At the DFT-PBEsol level, tetragonal CrO<sub>4</sub>Ta in I4<sub>1</sub>md (+2.4% biaxial strain in the (110) plane) shows a lattice constant a of 6.560 Å, a lattice constant c of 6.112 Å, a density of 7.509 g/cm³, a mean distance to the nearest neighbour of 1.957 Å, a shortest distance from Ta to its first shell of neighbours of 1.935 Å and a longest distance from Ta to its first shell of neighbours of 2.049 Å.
According to DFT (LDA), cubic Ge<sub>2</sub>O<sub>6</sub>ScTa in Fm-3m has a lattice constant a of 7.890 Å, a density of 6.316 g/cm³ and a mean distance to the nearest neighbour of 2.117 Å.
According to DFT-PBEsol, SnSiGe2 in I-42d has a lattice constant a of 5.831 Å, a lattice constant c of 11.57 Å, a density of 4.929 g/cm³, a mean distance to the nearest neighbour of 2.468 Å, a shortest distance from Si to its first shell of neighbours of 2.413 Å and a longest distance from Si to its first shell of neighbours of 2.413 Å.
At the DFT (LDA) level, orthorhombic As<sub>3</sub>In<sub>6</sub>PSb<sub>2</sub> in Pmm2 shows a lattice constant a of 4.358 Å, a lattice constant b of 4.360 Å, a lattice constant c of 18.34 Å, a density of 5.662 g/cm³ and a mean distance to the nearest neighbour of 2.647 Å.
According to DFT-PBE, hexagonal HfN in P6<sub>3</sub>/mmc has a lattice constant a of 3.160 Å, a lattice constant c of 5.456 Å, a density of 13.55 g/cm³ and a mean distance to the nearest neighbour of 2.278 Å. When HfN (cubic, Fm-3m) is measured, the density is 13.9 g/cm³.
According to DFT-PBE, trigonal ordered W<sub>0.5</sub>Mo<sub>0.5</sub>N in P-3m1 (+0.5% uniaxial strain along [0001]) has a lattice constant a of 2.853 Å, a lattice constant c of 5.780 Å, a density of 12.54 g/cm³, a mean distance to the nearest neighbour of 2.189 Å, a shortest distance from Mo to its first shell of neighbours of 2.196 Å and a longest distance from Mo to its first shell of neighbours of 2.196 Å.
According to DFT-r2SCAN, cubic AgBr<sub>6</sub>K<sub>2</sub>Sb in Fm-3m (at 4 GPa) has a lattice constant a of 10.71 Å, a density of 4.255 g/cm³, a mean distance to the nearest neighbour of 2.884 Å, a shortest distance from Ag to its first shell of neighbours of 2.651 Å, a longest distance from Ag to its first shell of neighbours of 2.651 Å and a change in volume of -10.82 %.
At the DFT-PBE level, rhombohedral Co<sub>3</sub>Ir in R-3m shows a lattice constant a of 2.611 Å, a lattice constant c of 24.72 Å, a density of 12.60 g/cm³ and a mean distance to the nearest neighbour of 2.508 Å.
At the DFT-PBE level, trigonal CoCu<sub>5</sub>Sn<sub>6</sub> in P-3m1 (+2% uniaxial strain along [1-100]) shows a lattice constant a of 4.185 Å, a lattice constant c of 15.29 Å, a density of 7.928 g/cm³, a mean distance to the nearest neighbour of 2.614 Å, a shortest distance from Co to its first shell of neighbours of 2.509 Å and a longest distance from Co to its first shell of neighbours of 2.666 Å.
According to DFT-PBEsol, orthorhombic CNNbW in Pmm2 (-3% biaxial strain in the (010) plane) has a lattice constant a of 2.754 Å, a lattice constant b of 2.979 Å, a lattice constant c of 4.924 Å, a density of 12.45 g/cm³, a mean distance to the nearest neighbour of 2.142 Å and a shortest distance from N to its first shell of neighbours of 2.174 Å.
According to DFT-PBE, TaTi2C3 in Immm has a lattice constant a of 3.106 Å, a lattice constant b of 4.384 Å, a lattice constant c of 9.304 Å, a density of 8.199 g/cm³ and a mean distance to the nearest neighbour of 2.180 Å.
At the PBE+D3(BJ) level, trigonal SSeW in P-3m1 (-1% biaxial strain in the (0001) plane) shows a lattice constant a of 3.182 Å, a lattice constant c of 25.00 Å, a density of 8.938 g/cm³, a mean distance to the nearest neighbour of 2.446 Å, a shortest distance from Se to its first shell of neighbours of 2.524 Å and a longest distance from Se to its first shell of neighbours of 2.524 Å.
At the DFT-PBEsol level, 15R-SZn in R3m (at 12 GPa) shows a lattice constant a of 3.635 Å, a lattice constant c of 44.73 Å, a density of 4.741 g/cm³, a mean distance to the nearest neighbour of 2.228 Å, a shortest distance from Zn to its first shell of neighbours of 2.227 Å and a longest distance from Zn to its first shell of neighbours of 2.232 Å. Measurements on SZn (15R, R3m) at ambient pressure find a = 3.82, c = 46.8 Å (hexagonal axes). Measurements on SZn (phase not stated) at ambient pressure find a density of 4.08 g/cm³ (CVD).
At the DFT-PBEsol level, Ga2AlInO6 in R3 (at 2 GPa) shows a lattice constant a of 5.055 Å, a lattice constant c of 13.53 Å, a density of 6.276 g/cm³, a mean distance to the nearest neighbour of 1.926 Å, a shortest distance from In to its first shell of neighbours of 2.075 Å and a longest distance from In to its first shell of neighbours of 2.277 Å.
At the DFT-r2SCAN level, tetragonal B<sub>2</sub>SiV<sub>5</sub> in I4/mcm shows a lattice constant a of 5.754 Å, a lattice constant c of 10.70 Å, a density of 5.709 g/cm³, a mean distance to the nearest neighbour of 2.176 Å, a shortest distance from V to its first shell of neighbours of 2.222 Å and a longest distance from V to its first shell of neighbours of 2.674 Å. In experiments on B2SiV5 (I4/mcm), a = 5.81, c = 10.79 Å (T2, X-ray powder diffraction).
According to DFT (LDA), hexagonal AgAuBa<sub>2</sub>Bi<sub>2</sub> in P-6m2 (-3% uniaxial strain along [0001]) has a lattice constant a of 4.877 Å, a lattice constant c of 8.755 Å, a density of 9.185 g/cm³, a mean distance to the nearest neighbour of 3.063 Å, a shortest distance from Ag to its first shell of neighbours of 2.816 Å and a longest distance from Ag to its first shell of neighbours of 2.816 Å.
At the PBE+U level, rhombohedral Eu<sub>2</sub>Ga<sub>5</sub>Ni<sub>12</sub> in R-3m shows a lattice constant a of 8.582 Å and a lattice constant c of 12.46 Å.
At the DFT (LDA) level, rhombohedral HgLi<sub>4</sub>Rh<sub>2</sub>Si in R3m shows a lattice constant a of 4.163 Å, a lattice constant c of 20.84 Å, a density of 7.361 g/cm³ and a mean distance to the nearest neighbour of 2.445 Å.
At the DFT-PBEsol level, Co2Ni3Cu3 in P4mm shows a lattice constant a of 2.471 Å, a lattice constant c of 14.04 Å, a density of 9.382 g/cm³, a mean distance to the nearest neighbour of 2.442 Å, a shortest distance from Ni to its first shell of neighbours of 2.433 Å and a longest distance from Ni to its first shell of neighbours of 2.493 Å.
At the DFT-r2SCAN level, monoclinic Na<sub>2</sub>O<sub>3</sub>Zn<sub>2</sub> in P2<sub>1</sub>/c shows a lattice constant a of 5.797 Å, a lattice constant b of 5.870 Å, a lattice constant c of 5.937 Å, a density of 4.193 g/cm³, a mean distance to the nearest neighbour of 2.049 Å and a β of the conventional cell of 118.2 °.
At the DFT-r2SCAN level, tetragonal Ruddlesden-Popper Sr3Hf2O7 in I4/mmm (-0.8% biaxial strain in the (001) plane) shows a lattice constant a of 4.075 Å, a lattice constant c of 21.00 Å, a density of 6.971 g/cm³, a mean distance to the nearest neighbour of 2.181 Å, a shortest distance from Hf to its first shell of neighbours of 2.038 Å and a longest distance from Hf to its first shell of neighbours of 2.089 Å.
According to DFT-PBE, HfSiO4 in Ima2 (-0.5% uniaxial strain along [100]) has a lattice constant a of 5.560 Å, a lattice constant b of 10.10 Å, a lattice constant c of 10.86 Å, a density of 2.948 g/cm³, a mean distance to the nearest neighbour of 1.728 Å and a shortest distance from Hf to its first shell of neighbours of 1.916 Å. When unstrained HfSiO4 (hafnon, I41/amd) is measured, the density is 6.97 g/cm³ (calculated from X-ray cell, synthetic).
At the DFT-PBEsol level, monoclinic Ge<sub>4</sub>NiPd<sub>2</sub>Pt in Pm (-0.8% biaxial strain in the (001) plane) shows a lattice constant a of 5.564 Å, a lattice constant b of 3.556 Å, a lattice constant c of 6.134 Å, a density of 10.36 g/cm³, a mean distance to the nearest neighbour of 2.433 Å and a shortest distance from Pt to its first shell of neighbours of 2.519 Å.
At the r2SCAN+rVV10 level, Mo2STe3 in Imm2 shows a lattice constant a of 3.443 Å, a lattice constant b of 28.29 Å, a lattice constant c of 5.937 Å, a density of 6.970 g/cm³, a mean distance to the nearest neighbour of 2.617 Å and a shortest distance from Te to its first shell of neighbours of 2.699 Å.
At the PBE+U level, GdScO3 in Pnma shows a lattice constant a of 5.793 Å, a lattice constant b of 8.029 Å and a lattice constant c of 5.523 Å. When GdScO3 (Pnma) is measured, a = 5.742, b = 7.926, c = 5.482 Å (diffraction, on the paper's own axes).
According to PBE+D3(BJ), monoclinic Al<sub>3</sub>As<sub>8</sub>B<sub>5</sub> in Pm (at 1.5 GPa) has a lattice constant a of 6.149 Å, a lattice constant b of 3.272 Å, a lattice constant c of 12.70 Å, a density of 4.796 g/cm³, a mean distance to the nearest neighbour of 2.068 Å and a shortest distance from As to its first shell of neighbours of 2.002 Å.
According to DFT-PBEsol, trigonal AsGa<sub>3</sub>P<sub>2</sub> in P3m1 has a lattice constant a of 3.896 Å, a lattice constant c of 9.546 Å, a density of 4.580 g/cm³ and a mean distance to the nearest neighbour of 2.367 Å.
At the r2SCAN+D3(BJ) level, trigonal HfSe<sub>8</sub>Ti<sub>2</sub>Zr in P3m1 (-1% biaxial strain in the (0001) plane) shows a lattice constant a of 3.627 Å, a lattice constant c of 24.46 Å, a density of 5.942 g/cm³, a mean distance to the nearest neighbour of 2.607 Å, a shortest distance from Ti to its first shell of neighbours of 2.567 Å and a longest distance from Ti to its first shell of neighbours of 2.567 Å.
According to DFT-r2SCAN, Mg2ScSbO2 in I4/mmm (at 4 GPa) has a lattice constant a of 3.981 Å, a lattice constant c of 10.97 Å, a density of 4.726 g/cm³ and a mean distance to the nearest neighbour of 2.211 Å.
At the DFT-PBE level, orthorhombic F<sub>4</sub>Ge<sub>3</sub>P<sub>4</sub>Zn<sub>3</sub> in Imm2 (at 1.5 GPa) shows a lattice constant a of 7.530 Å, a lattice constant b of 7.614 Å, a lattice constant c of 8.933 Å, a density of 3.981 g/cm³, a mean distance to the nearest neighbour of 2.134 Å and a shortest distance from F to its first shell of neighbours of 2.041 Å.
According to DFT-PBEsol, a sheet of GaSe has a lattice constant a of 3.752 Å, a mean distance to the nearest neighbour of 2.455 Å, a height between the outermost atoms of 4.811 Å, a shortest distance from Se to its first shell of neighbours of 2.469 Å and a longest distance from Se to its first shell of neighbours of 2.469 Å.
At the DFT-PBE level, tetragonal HfTe<sub>8</sub>W in P422 shows a lattice constant a of 6.582 Å, a lattice constant c of 7.011 Å, a density of 7.561 g/cm³ and a mean distance to the nearest neighbour of 2.865 Å.